Computed values

1. YCl, sheet: PBE electron work function 4.86 eV
2. Hf<sub>4</sub>N<sub>5</sub>Sc in I4/m, no. 87, -3% strain applied along the [110] axis: PBE average DOS within approximately ±0.2 eV of the Fermi level 0.267 states/eV per atom, total energy per atom referenced to zero strain 15.21 meV/atom, applied uniaxial stress (σ > 0 for tension) -14.24 GPa
3. β-FeP4 in C2/c, -4.5% biaxial strain in the (001) plane, other dimensions held: PBEsol theoretical electronic band gap 0.85 eV; vs experimental value: unstrained FeP4 (monoclinic, P21/c): band gap 0.32 eV (300 K, thermal gap, twice the resistivity activation energy, resistivity vs temperature)
4. HgMgSeTe in Pmm2, no. 25: HSE06 theoretical lowest direct band-gap energy E<sub>dir</sub> 1.100 eV
5. AlCCrTi in P-3m1, no. 164, -1% equibiaxial strain in (0001): PBE lattice parameter a 2.933 angstrom, lattice constant c 13.20 angstrom, density 4.689 g/cc, mean nearest-neighbour distance 2.186 angstrom, min. Cr–1NN distance 1.983 angstrom, largest Cr–ligand distance in the first coordination shell 1.983 angstrom
6. PtS<sub>4</sub>Zr in P2/m, no. 10, -1% equibiaxial strain in (100): PBE+rVV10L effective mass of electrons 0.42 mₑ
7. AlGaO<sub>3</sub> in R32, no. 155, -2.4% equibiaxial strain in (11-20): LDA theoretical electronic band gap 4.14 eV; vs experimental value: AlGaO3 (alloy, R-3c): band gap 6.45 eV (film, XPS energy-loss onset)
8. CdZn2O3 in Cm, +2.25% uniaxial strain along [100], other dimensions held: HSE06@PBE theoretical lowest direct band-gap energy E<sub>dir</sub> 1.700 eV
9. CoCuO<sub>4</sub>Ti in Imma, no. 74: PET-OMAD-S (machine-learned potential) B<sub>0</sub> 188 GPa
10. Hg5SeTe4 in I-4: PBEsol theoretical electronic band gap 0.00 eV
11. HfZrSe2Te2, sheet: PBE electron work function 4.84 eV
12. MnTe (manganese monotelluride) in Fm-3m, no. 225, spin-polarized, FM: PW91 net magnetization 2.12 μB/atom
13. In2Ga3AuSb6 in P3m1: PBE V/N 32.5 A^3/atom
14. TiNbO4 in I-4m2, +0.8% uniaxial strain along [110]: r2SCAN lattice parameter a 3.912 angstrom, lattice constant c 9.734 angstrom, density 4.565 g/cc, mean nearest-neighbour distance 2.000 angstrom, min. Ti–1NN distance 2.002 angstrom, largest Ti–ligand distance in the first coordination shell 2.029 angstrom
15. TaNbC2 in R-3m: SevenNet-l3i5 (machine-learned potential) formation energy from the elements -0.58 eV atom⁻¹
16. zinc-blende GeSi: PBEsol VRH shear modulus G 56.32 GPa, Hill-averaged Young's modulus 137.4 GPa, ΔE (vs. P-3m1 phase) -2.36 meV/atom, ν<sub>H</sub> 0.220, empirically predicted hardness H<sub>V</sub> 8.504 GPa
17. vacancy-ordered double perovskite cesium titanium(IV) chloride, strained +2.25% in shear between [110] and [001]: r²SCANh theoretical lowest direct band-gap energy E<sub>dir</sub> 3.433 eV
18. CGe<sub>6</sub>Sn in P3m1, no. 156, +1% strain applied along the [0001] axis: PET-MAD-S 1.6 (machine-learned potential) V/N 21.2 A^3/atom
19. HfO<sub>6</sub>Sr<sub>2</sub>Zr in Amm2, no. 38: PBE formation energy from the elements -3.33 eV atom⁻¹
20. BaO<sub>6</sub>PbTi<sub>2</sub> in Pmm2, no. 25, -1.6% equibiaxial strain in (010): PBEsol (remark: doubtful) effective mass of electrons 0.66 mₑ
21. MoSTe<sub>3</sub>W in P3m1, no. 156, -1.2% strain applied along the [1-100] axis: r2SCAN theoretical lowest direct band-gap energy E<sub>dir</sub> 0.328 eV
22. B11 AgTi: WC (remark: doubtful) Fermi-surface average of v<sub>F</sub> 2.555 10⁵ m/s
23. LaNbO<sub>6</sub>Pb<sub>2</sub> in Pmm2, no. 25: PBEsol V/N 17.2 A^3/atom
24. Mo<sub>3</sub>NiRu<sub>6</sub> in P3m1, no. 156, +1.5% strain applied along the [1-100] axis: PET-OMat-S (machine-learned potential) total energy per atom referenced to zero strain 2.133 meV/atom, applied uniaxial stress (σ > 0 for tension) 3.865 GPa
25. AsBrMg<sub>2</sub> in R3m, no. 160: PBE+D3(BJ) VRH shear modulus G 10.41 GPa, Hill-averaged Young's modulus 27.96 GPa, elastic stiffness c11 64.28 GPa, elastic stiffness c12 38.24 GPa, elastic stiffness c13 14.45 GPa
26. Mo<sub>3</sub>N<sub>4</sub>Zr in C2/m, no. 12: PBEsol formation energy from the elements -0.71 eV atom⁻¹
27. NaBiS<sub>2</sub> (sodium bismuth disulfide) in R-3m, no. 166: PBEsol formation energy from the elements -0.77 eV atom⁻¹
28. TiPt2Se6 in P-3m1, +2.4% biaxial strain in the (0001) plane: PBE+D3(BJ) strain perpendicular to the (0001) plane -2.561 %
29. W2MoO9 in Cmmm: PBE (remark: without LO-TO splitting) highest-frequency Γ mode without LO–TO splitting 973 cm⁻¹
30. C<sub>2</sub>SiZr in P3m1, no. 156, under uniaxial strain of +3% in the [1-100] direction, other dimensions fixed: PBE (remark: doubtful) static ε<sub>r</sub> 22.2
31. hexagonal perovskite rubidium nickel trichloride, under uniaxial strain of +2% in the [0001] direction, other dimensions fixed: PBE+U largest single-site spin moment (m<sub>max</sub>) 1.689 μB; vs experimental value: unstrained RbNiCl3 (P63/mmc): ordered moment 1.6 μB (for Ni, extrapolated to 0 K)
32. BaTiO2S in P4/mmm: r2SCAN effective mass of electrons 0.43 mₑ